Within r2SCAN+rVV10, the point defect V_Se (q = 0) (site 4 of 4) in Sn2PtS2Se4 (P3m1, No. 156) (36-atom simulation cell) is found to have a calculated widest gap near the Fermi level of 0.233 eV and a calculated gap between filled and empty levels of 0.233 eV. Within HSEsol, the point defect Na_Pd (q = 0) in a sheet of Na2PdCl6 (36-atom simulation cell) is found to have a calculated widest gap near the Fermi level of 1.948 eV, a calculated gap between filled and empty levels of 0.150 eV, a net spin moment of the cell of 3 μB and a largest spin moment on one atom of 0.453 μB. Te substituting for Cl in RbGeF2Cl (P21/m) (1 in 6) was studied in mBEEF, where its calculated widest gap near the Fermi level equals 2.408 eV and its calculated gap between filled and empty levels equals 0.000 eV. Within B1WC, K2LiBO3 (P1, No. 1) is found to have a calculated widest gap near the Fermi level of 5.217 eV and a calculated gap between filled and empty levels of 5.217 eV. The point defect Ta_Si (site 3 of 4) in HfSi2C3 (P3m1, No. 156) (site fraction 1/16) was studied in r²SCAN, where its calculated widest gap near the Fermi level equals 1.312 eV and its calculated gap between filled and empty levels equals 0.000 eV. The point defect Ni_Li (site 1 of 2) in Li2PbF6 (R3, No. 146) (site fraction 1/8) was studied in HISS (remark: doubtful: the moment doesn't fit the electron count, so bands are partly filled on this k-mesh), where its calculated widest gap near the Fermi level equals 4.032 eV, its calculated gap between filled and empty levels equals 0.000 eV, its net spin moment of the cell equals 2 μB and its largest spin moment on one atom equals 1.811 μB. In2GaAl3N6 (Pm, No. 6) was studied in GGA-PBEsol, where its calculated widest gap near the Fermi level equals 1.345 eV and its calculated gap between filled and empty levels equals 1.345 eV. A neutral H interstitial in MgZn6O7 (R3) (28-atom cell) was studied in vdW-DF2, where its calculated widest gap near the Fermi level equals 1.123 eV and its calculated gap between filled and empty levels equals 0.000 eV. Within DD-r2SCANH, a neutral H interstitial in alpha-UO3 (P-3m1) (36-atom cell) is found to have a calculated widest gap near the Fermi level of 1.962 eV, a calculated gap between filled and empty levels of 0.836 eV, a net spin moment of the cell of 1 μB and a largest spin moment on one atom of 0.889 μB. As measured, UO3 (P-3m1) has a band gap of 2.26 eV (film, UV-vis spectroscopy). ordered Hf0.5Zr0.25Ti0.25O2 (C2/m, No. 12) was studied in GGA-PBEsol, where its calculated widest gap near the Fermi level equals 2.552 eV and its calculated gap between filled and empty levels equals 2.552 eV. The point defect Te_Ge in rutile GeO2 (P4_2/mnm, No. 136) (site fraction 1/8) was studied in GGA-PBEsol, where its calculated widest gap near the Fermi level equals 0.615 eV and its calculated gap between filled and empty levels equals 0.615 eV. In experiments on undoped GeO2 (rutile, P42/mnm), the band gap is 4.68 eV. Ga4PAs3 (P-4m2) was studied in LDA, where its calculated widest gap near the Fermi level equals 0.537 eV and its calculated gap between filled and empty levels equals 0.537 eV. Experiment gives Ga4PAs3 (alloy, F-43m) a band gap of 1.72 eV (film, photoluminescence). Within SCAN, the point defect Ga_Sb (q = 0) (site 3 of 3) in ordered Ga0.6Al0.4P0.4Sb0.6 (Cm, No. 8) (30-atom simulation cell) is found to have a calculated widest gap near the Fermi level of 0.416 eV and a calculated gap between filled and empty levels of 0.000 eV. Within BEEF-vdW, the point defect S_Te (q = 0) (site 2 of 3) in ordered InTe0.375Se0.5S0.125 (P3m1, No. 156) (48-atom simulation cell) is found to have a calculated widest gap near the Fermi level of 0.243 eV and a calculated gap between filled and empty levels of 0.243 eV. Within HSE06+D3(BJ), orpiment (As2S3) is found to have a calculated widest gap near the Fermi level of 2.789 eV and a calculated gap between filled and empty levels of 2.789 eV. When it is measured, the band gap is 2.5 eV (monoclinic). The point defect Te_Se in Be3ZnS3Se (R3m, No. 160) (site fraction 1/4) was studied in MN15, where its calculated widest gap near the Fermi level equals 3.163 eV and its calculated gap between filled and empty levels equals 3.163 eV. Within HSE, Rb2Mg3GeP4 (C222, No. 21) is found to have a calculated widest gap near the Fermi level of 1.654 eV and a calculated gap between filled and empty levels of 1.654 eV. Within M06-2X, LiInS2 (Pna21) is found to have a calculated widest gap near the Fermi level of 5.653 eV and a calculated gap between filled and empty levels of 5.653 eV. Experiment gives it a band gap of 3.59 eV (298 K). gamma-InSe (R3m) was studied in HSE, where its calculated widest gap near the Fermi level equals 1.196 eV and its calculated gap between filled and empty levels equals 1.196 eV. When InSe (R3m) is measured, the band gap is 1.26 eV (300 K, Photoluminescence). RbLaSe2 (R-3m) was studied in AM05, where its calculated widest gap near the Fermi level equals 2.285 eV and its calculated gap between filled and empty levels equals 2.285 eV. Within AM05, AuSbS2 (P-1) is found to have a calculated widest gap near the Fermi level of 0.498 eV and a calculated gap between filled and empty levels of 0.498 eV. The point defect Pb_Cu (site 1 of 2) in kesterite Cu2ZnGeS4 (site fraction 1/8) was studied in GAM, where its calculated widest gap near the Fermi level equals 0.848 eV and its calculated gap between filled and empty levels equals 0.000 eV. In the lab, undoped Cu2ZnGeS4 (I-4) shows a band gap of 2.25 eV (single crystal, spectroscopic ellipsometry at room temperature). AgC4N3 (Ima2, No. 46) was studied in vdW-DF-cx, where its calculated widest gap near the Fermi level equals 3.039 eV and its calculated gap between filled and empty levels equals 3.039 eV. Within r2SCAN+rVV10, GeC (P6_3/mmc, No. 194) is found to have a calculated widest gap near the Fermi level of 0.624 eV and a calculated gap between filled and empty levels of 0.624 eV.